DFT results

- Nb3HfN4 in Pmm2: PBEsol density of states within about 0.2 eV of the Fermi level 0.360 states/eV per atom, shear modulus (Hill average) 193.5 GPa, Young's modulus (Hill average) 483.8 GPa, Poisson's ratio (Hill average) 0.250, longitudinal speed of sound in a polycrystal 7.625 km/s, transverse speed of sound in a polycrystal 4.401 km/s
- V2B3 in Cmcm, under biaxial strain of +2% in the (001) plane, other dimensions fixed: HSE06 theoretical band gap 0.0 eV
- InRu3Ti2 in P4/mmm: r2SCAN density of states within about 0.2 eV of the Fermi level 0.465 states/eV per atom, Drude plasma energy (mean over directions) 4.442 eV, Drude plasma energy (in the basal plane) 4.566 eV, Drude plasma energy (along c) 4.183 eV, resistivity times mean free path, ρλ (mean over directions) 14.04 10⁻¹⁶ Ω m², resistivity times mean free path, ρλ (in the basal plane) 15.04 10⁻¹⁶ Ω m²
- LiH2PO3S in Cm: r2SCAN theoretical band gap 5.3 eV
- Co2N in Pnnm, +3.6% [010]/[100] shear strain: LDA density of states within about 0.2 eV of the Fermi level 0.864 states/eV per atom
- Mo4TaNb3 in P4/mmm: PBEsol resistivity at 300 K 4 μΩ cm
- Ba2CuNiGe6 in Amm2, at 8 GPa: r2SCAN density of states within about 0.2 eV of the Fermi level 0.297 states/eV per atom
- Ca2AuCu in Amm2: LDA density of states within about 0.2 eV of the Fermi level 0.534 states/eV per atom, mean Fermi velocity 5.097 10⁵ m/s
- GaFeIrSc in F-43m: PBEsol bulk modulus 184 GPa
- PbCa2Te3 in P-3m1: PET-OMAD-S (machine-learned potential) elastic constant C44 32.98 GPa, Poisson's ratio (Hill average) 0.245, longitudinal speed of sound in a polycrystal 3.396 km/s, transverse speed of sound in a polycrystal 1.974 km/s, elastic Debye temperature 205.1 K
- Ta2YLuO8 in P2, in the LaYTa2O8 lattice: DD-RSH-CAM+SOC theoretical band gap 7.2 eV
- Sn4STe3 in R-3m: r2SCAN lowest optical phonon at the zone centre (negative if imaginary) -68.62 cm⁻¹
- AlCuBe2Te4 in I-42m, under 3 GPa pressure: r2SCAN+SOC theoretical smallest direct gap 1.737 eV
- Ga3AlN3Sb in Cm: r2SCAN formation energy -0.3 eV/atom
- SnCu4Sb in P4/mmm: HSE06 density of states within about 0.2 eV of the Fermi level 0.238 states/eV per atom
- ZnRh2Ti in Fm-3m: r2SCAN lattice constant a 6.045 Å, density 9.594 g/cm³, mean distance to the nearest neighbour 2.618 Å
- LaY4LiS8 in I-4: r2SCAN electron effective mass 0.61 m_e
- PdFe3P in Pm-3m: HSE12 volume 16 Å³/atom
- Y3SbSe2 in Immm: PBEsol elastic Debye temperature 295.1 K
- IrSi in P4/nmm: PBEsol density of states within about 0.2 eV of the Fermi level 0.670 states/eV per atom
- InRh2Fe in P4/mmm, -4.5% strain along the [100] axis, no transverse cell relaxation: HSE06 theoretical band gap 0.0 eV
- BiRuTa in F-43m: LDA theoretical smallest direct gap 0.972 eV
- AlNiLa in C2/m: HSE06 density of states within about 0.2 eV of the Fermi level 0.393 states/eV per atom
- NbTi2 in Cmcm: MACE-MPA-0 (machine-learned potential) (remark: without LO-TO splitting) highest zone-center phonon 215 cm-1
- AuAgY2Ca2Te6 in Amm2, under biaxial strain of -1% in the (001) plane: HSEsol theoretical smallest direct gap 1.378 eV
- InBNP in R3m: HSE06 volume 14 Å³/atom
- MgRb2SiS4 in I-42m: PET-OMAD-S (machine-learned potential) bulk modulus 28 GPa
- SnMgNa2Se4 in I-4, under 1 GPa pressure: HSE06 volume 28 Å³/atom
- ZrSSe in P21/m, +0.75% biaxial strain in the (100) plane: r2SCAN+D3(BJ) theoretical smallest direct gap 1.089 eV
- CuInTe2 in R3m: LAK theoretical band gap 0.0 eV [experimental value: CuInTe2 (I-42d): band gap = 0.95 eV]
- InPtTiLi in F-43m: MS-B86bl electron effective mass 2.80 m_e
- CdIn2Te4 in I4/m: r2SCAN (remark: without LO-TO splitting) highest zone-center phonon 187 cm-1 [experimental value: CdIn2Te4 (I-42m): highest zone-centre phonon = 169 cm⁻¹ (infrared reflectivity)]